First-principles data

Experiment gives CaGeMn (P4/nmm) an ordered moment of 3.34 μB (for Mn, by neutron diffraction, where another study found 3.8 μB). r²SCAN predicts that CaGeMn (P4/nmm) has a maximum local moment m_max of 3.91 μ_B, a J_s of 0.00 T and a ferromagnetic stabilization energy relative to the lowest competing magnetic order of -320 meV per magnetic atom.
r²SCAN predicts that the chromium niobate(11-1) surface (P2/c) has an ionisation energy of 6.29 eV.